{"compound": "anatase HfO2", "system": "biaxial ε∥ = +0.5%, (001) plane", "method": "r²SCAN", "mean electron mass [electron masses]": 0.61}
{"compound": "ordered Ge0.4Si0.6", "space_group": "Imm2", "system": "+0.5% strain applied along the [001] axis", "method": "r²SCAN", "mean electron mass [electron masses]": 0.27}
{"compound": "BiNbO6Pb2", "space_group": "Amm2", "system": "+2% strain applied along the [001] axis", "method": "PBE", "remark": "doubtful: the k-points may have missed a band edge, or a crossing of bands", "mean electron mass [electron masses]": 0.60}
{"compound": "ordered Sr0.5Ba0.5ZrO3", "space_group": "P4/mmm", "method": "PBEsol", "mean electron mass [electron masses]": 0.49}
{"compound": "ordered Sn0.5Ge0.5O", "space_group": "Pmn21", "method": "PBE", "remark": "doubtful", "mean electron mass [electron masses]": 0.50}
{"compound": "ScBiIn2O6", "space_group": "P-3m1", "method": "PBEsol", "mean electron mass [electron masses]": 0.41}
{"compound": "MgCdHgSe3", "space_group": "P3m1", "system": "-0.8% biaxial strain in the (11-20) plane", "method": "r²SCAN", "mean electron mass [electron masses]": 0.08}
{"compound": "beta-BiI", "system": "+0.5% strain applied along the [100] axis", "method": "r2SCAN+D3(BJ)", "mean electron mass [electron masses]": 0.20, "experiment": "BiI (C2/m): electron mass = 0.15 m_e (2.6e+18 carriers per cm³, in the basal plane, Shubnikov-de Haas cyclotron mass)"}
{"compound": "ordered Zr0.5Hf0.5O2", "space_group": "P21/c", "method": "PBEsol", "remark": "doubtful", "mean electron mass [electron masses]": 0.76}
{"compound": "FeGa3", "space_group": "P42/mnm", "method": "PBEsol", "remark": "doubtful", "mean electron mass [electron masses]": 0.95}
{"compound": "21R-CSi", "space_group": "R3m", "system": "+1.5% [1-100] uniaxial strain, lateral dimensions fixed", "method": "GFN1-xTB (tight binding)", "mean electron mass [electron masses]": 0.57, "experiment": "unstrained CSi (phase not stated): electron mass = 0.6 m_e (mean value)"}
{"compound": "CaZn3O4", "space_group": "I-42m", "system": "-0.5% uniaxial strain along [100]", "method": "PBEsol", "mean electron mass [electron masses]": 0.26}
{"compound": "Ba3HfO9Ti2", "space_group": "P4/mmm", "system": "at 15 GPa", "method": "GLLB-SC", "mean electron mass [electron masses]": 0.79}
{"compound": "ordered Ge0.5Si0.5O2", "space_group": "C2", "system": "in the unit cell of SnSiO4", "method": "PBE", "mean electron mass [electron masses]": 0.60}
{"compound": "ordered Ga0.5Al0.5N", "space_group": "P3m1", "method": "PBEsol", "mean electron mass [electron masses]": 0.24}
{"compound": "ordered Mo0.5W0.5S0.5Se1.5", "space_group": "P3m1", "method": "GLLB-SC", "mean electron mass [electron masses]": 0.73}
{"compound": "BiSbSe3", "system": "sheet, -1.2% in-plane biaxial strain", "method": "r²SCAN", "mean electron mass [electron masses]": 0.13}
{"compound": "LaO7ScSi2", "space_group": "C2", "method": "PBEsol", "mean electron mass [electron masses]": 2.03}
{"compound": "O6SnSrTi2", "space_group": "I-42m", "method": "PBE", "remark": "doubtful", "mean electron mass [electron masses]": 0.70}
{"compound": "ordered Sn0.5Ge0.5Se0.75Te0.25", "space_group": "Pm", "system": "+1.6% [010] uniaxial strain, lateral dimensions fixed", "method": "GLLB-SC", "mean electron mass [electron masses]": 0.32}
{"compound": "ordered ScAl0.5Ga0.5O3", "space_group": "R-3", "system": "at 15 GPa", "method": "rev-vdW-DF2", "mean electron mass [electron masses]": 2.24}
{"compound": "SSeZr", "system": "sheet, +3% in-plane biaxial strain", "method": "rSCAN", "mean electron mass [electron masses]": 0.61}
{"compound": "O5TaV", "space_group": "Pm", "system": "at 3 GPa", "method": "PBEsol", "remark": "doubtful", "mean electron mass [electron masses]": 1.18}
{"compound": "GaN4Sc2Y", "space_group": "Cm", "system": "at 8 GPa", "method": "PBE", "mean electron mass [electron masses]": 0.30}
{"compound": "S2TeZn3", "space_group": "P3m1", "method": "r²SCAN", "mean electron mass [electron masses]": 0.17}
{"compound": "HfS5SeSn2", "space_group": "P3m1", "method": "GLLB-SC", "mean electron mass [electron masses]": 0.49}
{"compound": "FeSbI", "space_group": "Pmn21", "method": "PBEsol", "remark": "doubtful: the gap is so narrow that the bands may be inverted", "mean electron mass [electron masses]": 1.23}
{"compound": "Ga2Al2AsP3", "space_group": "Fmm2", "system": "+2% uniaxial strain along [010], other dimensions held", "method": "PBEsol+D3(BJ)", "mean electron mass [electron masses]": 0.18}
{"compound": "BaO2", "space_group": "Pnma", "system": "at 4.5 GPa", "method": "r²SCAN", "remark": "doubtful", "mean electron mass [electron masses]": 2.12}
{"compound": "AsMgO6V", "space_group": "Cm", "system": "+1.5% strain applied along the [001] axis", "method": "PBEsol", "mean electron mass [electron masses]": 2.84}
{"compound": "Sn3GeO8", "space_group": "C2/m", "method": "MS2", "mean electron mass [electron masses]": 0.19}
{"compound": "GeSc2SeTe3", "space_group": "Imm2", "method": "AM05", "remark": "doubtful: the gap is so narrow that the bands may be inverted", "mean electron mass [electron masses]": 0.45}